Crystal  Space group  System  Method  Remark  Result  lab value
AlSiTe3  R-3, no. 148  -  HSE06+D3  -  ΔH_f -0.34 eV per atom  -
Cu5Ge2  R-3m, no. 166  -  r²SCAN  -  magnetic moment per atom 0.00 μ_B/atom  -
Co5O6(OH)4  Pnma, no. 62  -  r2SCAN+U  -  D_calc 5.33 g/cm^3  -
C15 HfZn2  Fd-3m  -  r²SCAN  -  D_calc 10.64 g/cm^3; E_compound − E_competing phases -43 meV atom⁻¹; cohesive energy 3.41 eV per atom; D(E_F) 0.45 per eV per atom  -
BiGe5Se6  P21/m, no. 11  (100) surface  rev-vdW-DF2  -  work function Φ 4.23 eV  -
SnTe3  C2/m, no. 12  -  r2SCAN+rVV10  -  magnetic moment per atom 0.00 μ_B/atom  -
Li2BaS2  I4/mmm  -  r²SCAN  -  magnetic moment per atom 0.00 μ_B/atom  -
Ba4Ir6O19  I23, no. 197  neutral oxygen vacancy defect, O-rich  r²SCAN  -  energy of formation 1.07 eV  -
Ni7Pt4Te  P4/mmm, no. 123  -  r²SCAN  -  calculated bandgap energy 0.00 eV  -
MgSO4  I-4, no. 82  -  a hybrid's calculation of manganese's light (HSE06 ΔSCF on r2SCAN+U's structure, scaled to measurement)  -  Mn²⁺ photoluminescence (PL) energy 2.37 eV  -
gamma-Fe2SiO4  Fd-3m  -  r2SCAN+U  -  largest atomic magnetic moment 3.50 μ_B; magnetisation μ_0M 0.00 T; energy by which FM order is favored over the best competing order -6 meV per magnetic atom  Fe2SiO4 (fayalite, Pnma): ordered moment = 3.83 μB (for Fe, 35 K, M2 site, neutron diffraction)
La5Sn3Se  P63/mcm, no. 193  -  LDA  -  volume per atom 29.8 Å^3/atom  -
Sr5Sn2P6  Pbam, no. 55  (110) surface  r²SCAN  -  γ_surf 0.75 J/m²  -
RuO2  I4/m  -  r²SCAN  -  shear modulus 38 GPa; modulus of elasticity in tension 102 GPa  -
chalcopyrite BeGeN2  -  (102) surface  r²SCAN  -  γ_surf 2.44 J/m²  -
KV3Te3  P-1, no. 2  -  r2SCAN+rVV10  -  volume per atom 25.9 Å^3/atom  -
CuGaSiTe2Se2  C2, no. 5  (001) surface, slab: large  the study of adsorption in HSE06+D4 (starting from r2SCAN+rVV10's structures)  -  ΔE_ads(CO) at the HSE06-D4 level -0.83 eV  -
bismutohauchecornite (Bi2Ni9S8)  -  -  r²SCAN  -  largest atomic magnetic moment 0.39 μ_B; magnetisation μ_0M 0.00 T; unsigned degree of spin polarisation at E_F 0.00 %; energy by which FM order is favored over the best competing order -5 meV per magnetic atom  -
La4OsMo5O24  P1, no. 1  -  r2SCANh  -  calculated bandgap energy 2.10 eV  -
GdYGaAlO6  P-1, no. 2  -  HSE06  the magnetic order is undecided  largest atomic magnetic moment 6.87 μ_B; magnetisation μ_0M 0.00 T; energy by which FM order is favored over the best competing order -1 meV per magnetic atom  -
YNb3O6  Cmc21, no. 36  -  r²SCAN  -  ΔH_f -2.98 eV per atom  -
Rb3Ga6Ge7As4  F-43m  (111) surface  r2SCAN+rVV10  -  γ_surf 0.50 J/m²  -
ZrNiSi  Pnma  -  r²SCAN  -  ΔH_f -0.94 eV per atom  -
La2GeTe  R-3m  -  HSE06  -  volume per atom 32.7 Å^3/atom  -
W3B2  P4/mbm, no. 127  -  r²SCAN  -  incompressibility 350 GPa  -
BaAl2ZrO6  C2/c, no. 15  -  r²SCAN  -  D_calc 4.43 g/cm^3; E_compound − E_competing phases 38 meV atom⁻¹; cohesive energy 6.62 eV per atom  -
RbSr3Ge2Ta2O12  Pn-3m, no. 224  -  r²SCAN  -  ΔH_f -2.69 eV per atom  -
Ca3Y2Te6  C2/m  -  r2SCAN+rVV10  -  shear modulus 25 GPa; modulus of elasticity in tension 62 GPa  -
HfTi5C4N2  P3m1, no. 156  -  r²SCAN  -  magnetic moment per atom 0.00 μ_B/atom  -
Y3O4F  Cmc21, no. 36  -  derived from the study of a defect (r2SCAN, against HSE06's band edges), and from the study of self-trapping (r2SCAN, with the carrier's self-interaction removed)  -  energy change on substituting a proton for a hole -1.63 eV  -
TiSnO4  P2/c, no. 13  -  r2SCAN+rVV10  -  magnetic moment per atom 0.00 μ_B/atom  -
Rb2Cr4O7  P21/m, no. 11  -  r²SCAN  -  D_calc 5.21 g/cm^3; E_compound − E_competing phases 3 meV atom⁻¹; cohesive energy 4.94 eV per atom  -